{"formula": "CdMgS2", "sg": "I-42d", "xc": "DFT (r2SCAN)", "remark": "doubtful: two programs disagree under PBEsol", "directionally averaged hole effective mass (harmonic mean) [m0]": 0.574}
{"formula": "C15H10O2", "sg": "P-1", "case": "at 4.5 GPa", "xc": "HSE06+D3", "computed band gap [eV]": 2.14}
{"formula": "trigonal MgAt2", "sg": "P-3m1", "xc": "rev-vdW-DF2", "directionally averaged hole effective mass (harmonic mean) [m0]": 0.451, "isotropic shear modulus μ (Hill approximation) [GPa]": 9.20, "Hill Young's modulus EH [GPa]": 23.32, "elastic stiffness c11 [GPa]": 42.18, "elastic stiffness c12 [GPa]": 13.08}
{"formula": "orthorhombic AgAlO2", "case": "+1.5% uniaxial strain along [010]", "xc": "DFT (r2SCAN)", "first-shell Al bond distance (max.) [Å]": 1.765, "average lateral strain [%]": -0.603}
{"formula": "monoclinic GaAlBP3", "sg": "Cm", "xc": "PET-OMAD-S (machine-learned potential)", "frequency of the lowest Γ-point optical mode (negative values denote imaginary frequencies) [1/cm]": 117.5}
{"formula": "trigonal In4Al2PAs5", "sg": "P3m1", "xc": "GAM", "elastic stiffness c44 [GPa]": 25.17, "Poisson's ratio νH in the Hill approximation": 0.240, "empirical Vickers hardness estimate [GPa]": 4.605, "longitudinal wave speed cL in a polycrystal [km s⁻¹]": 4.406, "speed of sound (shear waves, polycrystal) [km s⁻¹]": 2.578, "elastic Debye temperature θD [K]": 281.2}
{"formula": "β-HgS", "sg": "F-43m", "case": "+1.5% biaxial strain in the (001) plane, other dimensions held", "xc": "DFT (r2SCAN)", "computed band gap [eV]": 0.00, "experimental value": "HgS (F-43m): optical gap = 0.54 eV (film, absorption edge from transmission and reflection)"}
{"formula": "Cu5Zn2Al", "sg": "I4/mmm", "xc": "hybrid DFT (HSE06)", "average volume per atom [Å³/atom]": 12.7}
{"formula": "monoclinic ordered Al0.5Ga0.5Se", "sg": "Cm", "xc": "HSE06+D3", "computed direct gap Eg,dir [eV]": 2.399, "directionally averaged hole effective mass (harmonic mean) [m0]": 0.457}
{"formula": "trigonal PbSbAsO6", "sg": "P312", "case": "on the lattice of BaSbAsO6", "xc": "LMBJ", "directionally averaged hole effective mass (harmonic mean) [m0]": 0.759}
{"formula": "orthorhombic V2B2C", "sg": "Cmcm", "xc": "DFT (PBE)", "computed lowest unoccupied minus highest occupied band energy on the Brillouin-zone sampling grid (can exceed the band gap, 0 if smaller than 0.1 eV) [eV]": 0.00}
{"formula": "Co13Fe3", "sg": "Amm2", "xc": "DFT (r2SCAN)", "magnetic moment per atom [Bohr magnetons per atom]": 1.95}
{"formula": "CuIn2S4", "sg": "P63mc", "xc": "vdW-DF", "average volume per atom [Å³/atom]": 24.6}
{"formula": "orthorhombic CaScIrPt", "sg": "Amm2", "xc": "vdW-DF-C09", "average volume per atom [Å³/atom]": 18.7}
{"formula": "SrCoCu4", "sg": "P-6m2", "xc": "PET-OMat-S (machine-learned potential)", "remark": "without LO-TO splitting", "highest Γ-point phonon frequency [1/cm]": 249}
{"formula": "YZn2Ga6", "sg": "P6/mmm", "xc": "PET-OMat-S (machine-learned potential)", "remark": "without LO-TO splitting", "highest Γ-point phonon frequency [1/cm]": 219}
{"formula": "tetragonal BaRu2SnO6", "sg": "P4/mmm", "xc": "DFT (PBEsol)", "remark": "doubtful", "average volume per atom [Å³/atom]": 12.2}
{"formula": "orthorhombic TaV3Au8", "sg": "Immm", "xc": "SevenNet-0 (machine-learned potential)", "remark": "without LO-TO splitting", "highest Γ-point phonon frequency [1/cm]": 177}
{"formula": "tetragonal RhNiCu3Al5", "sg": "P4mm", "case": "-1% biaxial strain in the (100) plane", "xc": "hybrid DFT (HSE06)", "DOS near EF (about ±0.2 eV) [states/eV per atom]": 0.213, "elastic strain energy [meV/atom]": 0.141, "avg. in-plane stress (+ = tension) [GPa]": -1.020}
{"formula": "monoclinic CuGaSTe", "sg": "Cc", "xc": "DFT (r2SCAN)", "bulk modulus B0 [GPa]": 67}
{"formula": "CaLaMg4Cu4", "sg": "P-1", "case": "on the lattice of CaScMg4Cu4", "xc": "HSE12s", "computed band gap [eV]": 0.00}
{"formula": "ScTaPd6", "sg": "Amm2", "xc": "optPBE-vdW", "remark": "doubtful: it includes the strain energy of another functional's geometry", "ΔHf [eV per atom]": -0.67}
{"formula": "C5H5NTe3", "sg": "P-1", "xc": "DFT (LDA)", "computed band gap [eV]": 0.32}
{"formula": "tetragonal OF2", "sg": "P4_2/mnm", "xc": "vdW-DF3-opt2", "total energy with respect to the Pnma structure [meV/atom]": 483.7}
{"formula": "orthorhombic NpPt", "sg": "Cmcm", "case": "+3% biaxial strain in the (001) plane, other dimensions held", "xc": "optB88-vdW+SOC", "magnetic moment per atom [Bohr magnetons per atom]": 1.76}
{"formula": "tetragonal Ba2AuIn7", "sg": "P-4m2", "xc": "LAK", "remark": "doubtful: it includes the strain energy of another functional's geometry", "ΔHf [eV per atom]": -0.48}
{"formula": "tetragonal SrTe3", "sg": "P-42_1m", "case": "at 1 GPa", "xc": "hybrid DFT (HSE06)", "change in cell volume [%]": -3.018}
{"formula": "Mg3Zn3Se2Te4", "sg": "P3m1", "xc": "MACE-MPA-0 (machine-learned potential)", "remark": "without LO-TO splitting", "highest Γ-point phonon frequency [1/cm]": 290}
{"formula": "monoclinic C4Cl6", "sg": "C2/m", "case": "at 3 GPa", "xc": "PET-MAD-S 1.6+D3(BJ) (machine-learned potential)", "average volume per atom [Å³/atom]": 18.8}
{"formula": "tetragonal NiAu8", "sg": "I4/mmm", "case": "+2% uniaxial strain along [100], other dimensions held", "xc": "EAM (force field)", "elastic strain energy [meV/atom]": 4.205, "uniaxial normal stress (compression negative) [GPa]": 3.952}
{"formula": "rhombohedral GdInS2", "sg": "R-3m", "xc": "revPBE0", "largest on-site spin moment [Bohr magnetons]": 6.861}
{"formula": "cubic Sc3Al", "sg": "Pm-3m", "case": "on the lattice of Sc3Sn", "xc": "HSEsol", "computed band gap [eV]": 0.00}